| crystal | space group | system | theory | remark | result | lab value |
|---|---|---|---|---|---|---|
| triclinic GdWO$_4$Br (gadolinium bromotungstate) | P-1 | - | PBE+U | - | a 7.105 Å; length of lattice vector b 7.456 Å; lattice constant c 11.14 Å | - |
| rhombohedral W$_3$CP$_2$ | R32 | - | DFT-PBE | - | electronic DOS in a window of about ±0.2 eV centered on the Fermi energy 0.400 states/eV per atom; Hill-averaged shear modulus G$_H$ 140.2 GPa; Young's modulus E in the Hill approximation 358.9 GPa; elastic constant C$_{11}$ 403.2 GPa; elastic constant C$_{12}$ 176.6 GPa; elastic constant C$_{13}$ 197.5 GPa | - |
| cubic SnSi | F-43m | -1.5% biaxial strain in the (111) plane | PBE+D3 | - | cell volume per atom 27.3 Å³ per atom | - |
| zinc-blende aluminum arsenide | F-43m | -2.4% uniaxial strain along [001] | SCAN | - | cell volume per atom 22.6 Å³ per atom | unstrained AlAs (F-43m): volume 22.67 Å³/atom (diffraction) |
| Ta2CGe | R-3m | - | DFT-PBE | doubtful: it includes the strain energy of another functional's geometry | formation energy from the elements -0.38 eV/atom | - |
| monoclinic MgCo$_2$Sn$_2$S$_2$ | C2/m | -4.5% biaxial strain in the (001) plane | DFT-PBE | - | longest Sn–X distance (X = first-shell neighbor) 3.164 Å; ε$_⊥$ (normal to the (001) plane) 4.754 % | - |
| PbMgSb4O12 | P-31m | - | SevenNet-l3i5 (machine-learned potential) | without LO-TO splitting | top zone-centre optical mode 649 cm-1 | - |
| monoclinic Ag$_2$BrI | C2/m | +1.2% shear strain between [010] and [100] | PBE+D3(BJ) | - | electron effective mass m* 0.18 m0 | - |
| monoclinic Li$_2$TaNbO$_6$ | C2 | -1% biaxial strain in the (100) plane | DFT-PBEsol | - | longest Ta–X distance (X = first-shell neighbor) 2.020 Å; ε$_⊥$ (normal to the (100) plane) 0.121 % | - |
| orthorhombic Cu$_2$SnP$_2$Cl$_2$ | Fmm2 | - | PBE+D3(BJ) | - | formation energy from the elements -0.19 eV/atom | - |
| rock-salt silver bromide | - | at 6 GPa | HSE06@PBE | - | calculated smallest direct gap 4.007 eV | AgBr (phase not stated) at ambient pressure: smallest direct gap 4.44 eV (4.2 K, exciton peak plus binding energy, optical absorption) |
| InGa2AlO6 | Cm | +1.6% biaxial strain in the (001) plane | MACE-MPA-0 (machine-learned potential) | - | cell volume per atom 11.9 Å³ per atom | - |
| Ni4CuSn5 | P4/m | - | DFT-r2SCAN | - | electronic DOS in a window of about ±0.2 eV centered on the Fermi energy 0.499 states/eV per atom | - |
| tetragonal ZrGeN$_2$ | P4/mmm | - | MACE-MPA-0 (machine-learned potential) | without LO-TO splitting | top zone-centre optical mode 338 cm-1 | - |
| monoclinic In$_6$N$_5$As | Cm | - | DFT-r2SCAN | - | cell volume per atom 17.4 Å³ per atom | - |
| tetragonal Pb$_2$NbZrO$_6$ | P4/mmm | - | AM05 | doubtful: it includes the strain energy of another functional's geometry | formation energy from the elements -2.16 eV/atom | - |